Calculated properties

## MnInO3 [P63cm]
r²SCAN+U results
remark: the magnetic order is undecided
highest magnetic moment on any atom: 3.27 μB
μ_0M: 0.27 T
energy by which FM order is favored over the best competing order: -39 meV per magnetic atom
experiment: ordered moment 3.25 μB (for Mn, at 1.5 K, by neutron diffraction, on a powder)

## MgZrBi [P4/nmm, No. 129]
DFT (r2SCAN) results
mean atomic volume: 23.9 A^3/atom

## KGaSb₄ [Pnma, No. 62], (1 0 3) surface
DFT (r2SCAN) results
surface energy σ: 0.47 J/m^2

## Mn₄Fe₂Ga₃ [C2/m, No. 12], (3 1 0) surface
DFT (r2SCAN) results
work function φ: 4.51 eV

## La₂Pt₄Al₃ [Cmce, No. 64]
DFT (r2SCAN) results
magnetic moment: 0.00 μB/atom

## langasite-type STGS, temperature: 300
hybrid DFT (HSE06) results
HSE06 κ_ph(300 K) along the crystallographic c axis from the Peierls–Boltzmann equation: 2.01 W/m-K

## CdSnBiSb [R3m, No. 160]
r²SCAN+rVV10 results
ρ_calc: 6.45 g/cm3
energy above the lowest-energy combination of other phases: 129 meV per atom
cohesive energy: 2.45 eV/atom
DOS at the Fermi level: 0.28 per eV per atom

## MgHgO2 [R-3m]
DFT (r2SCAN) results
aa component of the lattice thermal conductivity tensor at 300 K (BTE with r2SCAN force constants): 18.18 W/m-K
phonon thermal conductivity along b at 300 K from r²SCAN Boltzmann transport calculations: 18.18 W/m-K
κ_L,c(300 K) from DFT (r2SCAN) + phonon BTE: 29.11 W/m-K
r2SCAN BTE mean free path Λ_50 at 50% thermal conductivity accumulation at 300 K: 41.2 nm
mean κ_lat at 300 K with no phonon–isotope scattering (r2SCAN phonon BTE): 22.29 W/m-K
τ_4ph⁻¹/τ_tot⁻¹ for heat-carrying modes (r2SCAN-BTE, T = 300 K): 8.0 %

## Sc6ZnTe2 [P-62m], gap: HSE06, wavelength: 248, period: 100, width: 30, height: 150
r²SCAN, with independent particles results
film refractive index at 248 nm: 2.28
extinction coefficient κ of the film at a wavelength of 248 nm: 1.67

## Ba₂YIrO₆ [Fm-3m, No. 225]
DFT (r2SCAN) results
K_0: 153 GPa

## Rb₅Bi₂Sb₂ [C2/m, No. 12]
G₀W₀@r²SCAN results
hot-electron lifetime at 2 eV (G0W0): 3.1 fs
G0W0 electron inelastic mean free path at 2 eV: 0.7 nm
G0W0 electron inelastic mean free path at 5 eV: 0.6 nm
τ_h at 2 eV (G₀W₀): 1.1 fs
hole λ_inel (2 eV, G₀W₀): 0.2 nm

## Cu₂MoO₅ [C2/m, No. 12]
DFT (r2SCAN) results
K_0: 64 GPa

## ZnAl₂GeN₄ [Pmn2₁, No. 31], (2 3 0) surface
r²SCAN+rVV10 results
surface energy σ: 2.34 J/m^2

## Ca₅Sb₂Te₂ [C2/m, No. 12], temperature: 300
Boltzmann equation in the hybrid HSE06 results
average lattice thermal conductivity at 300 K from the Boltzmann transport equation (HSE06): 2.41 W/m-K
HSE06 lattice thermal conductivity along the least conductive direction at 300 K: 1.56 W/m-K
κ_L,max/κ_L,min (HSE06, 300 K): 2.05
mean relative phonon linewidth at 300 K (HSE06): 2.3 %
wave-like tunneling fraction of κ_L at 300 K from the Boltzmann transport equation with HSE06: 4.62 %

## ZnBe₃Se₄ [P-43m, No. 215]
G0W0 with spin-orbit coupling results
theoretical energy gap: 4.08 eV

## TbNi6Ge4 [R-3m]
DFT (r2SCAN) results
remark: 4f moments left out; the magnetic order is undecided
highest magnetic moment on any atom: 0.17 μB
μ_0M: 0.09 T
absolute spin polarisation at the Fermi level: 7 %
energy by which FM order is favored over the best competing order: 2 meV per magnetic atom